Q: What does GGA-PBE give for AgAuCd2Bi2 in R3m (+1% biaxial strain in the (0001) plane)?
A: The atomic volume is 26.7 Å^3/atom.

Task: estimate the GGA-PBEsol result for trigonal calcium germanide (CaGe₂) in P-3m1.
Answer: atomic volume 22.8 Å^3/atom

Task: estimate the EAM (force field) result for orthorhombic TaTiWMo intermetallic in Pmmn (-3% uniaxial strain along [100]).
Answer: atomic volume 16.6 Å^3/atom

Task: estimate the vdW-DF result for hexagonal nickel magnesium germanide (Ni₄MgGe) in P-6m2.
Answer: atomic volume 12.8 Å^3/atom

Task: estimate the PET-MAD-S 1.6 (machine-learned potential) result for monoclinic Sn₂Ge₃Te₅ in Cm (+0.8% biaxial strain in the (001) plane).
Answer: atomic volume 30.3 Å^3/atom

Q: What does DFT-LDA give for YAlS3 in P63/mmc (at 2.5 GPa)?
A: The atomic volume is 20.4 Å^3/atom.

Q: What does GGA-PBE give for monoclinic PtNi₃Ge₂Si₂ in Pm (+1.5% biaxial strain in the (001) plane)?
A: The atomic volume is 14.0 Å^3/atom.

Measurements on unstrained MoTe2 (P63/mmc) find a volume of 24.96 Å³/atom (diffraction).
Task: estimate the r²SCAN+D3(BJ) result for β-MoTe₂ (+1% uniaxial strain along [010]).
Answer: atomic volume 25.7 Å^3/atom

Q: What does GGA-PBEsol give for tetragonal Hf₂TiCN₂ in I4mm (-0.5% biaxial strain in the (001) plane)?
A: The atomic volume is 11.0 Å^3/atom.

Task: estimate the PBE+U result for monoclinic Mn₂TeO₄ in P2₁/c.
Answer: atomic volume 15.4 Å^3/atom

When In (I4/mmm) is measured, the volume is 25.49 Å³/atom (diffraction).
Task: estimate the GGA-PBE result for cubic In in Pm-3m (remark: doubtful).
Answer: atomic volume 28.9 Å^3/atom

Task: estimate the PET-MAD-S 1.6 (machine-learned potential) result for HgSnSeTe in Ima2 (at 1.5 GPa).
Answer: atomic volume 27.9 Å^3/atom

Measurements on Ba2CaMoO6 (Fm-3m) find a volume of 14.71 Å³/atom (diffraction).
Q: What does GGA-PBE give for cubic barium calcium molybdenum oxide (Ba₂CaMoO₆) in Fm-3m?
A: The atomic volume is 15.1 Å^3/atom.

Task: estimate the GGA-PBE result for rhombohedral titanium chromium aluminum carbide (Ti₃Cr₂Al₂C₃) in R-3m.
Answer: atomic volume 12.1 Å^3/atom

Measurements on unstrained InGaO3 (P63/mmc) find a volume of 11.42 Å³/atom (diffraction).
Q: What does r²SCAN give for InGaO3 in R3c (-0.8% biaxial strain in the (11-20) plane)?
A: The atomic volume is 11.0 Å^3/atom.

Q: What does GGA-PBEsol give for orthorhombic tantalum niobium phosphide (TaNbP₂) in Imm2 (+1% uniaxial strain along [100])?
A: The atomic volume is 15.6 Å^3/atom.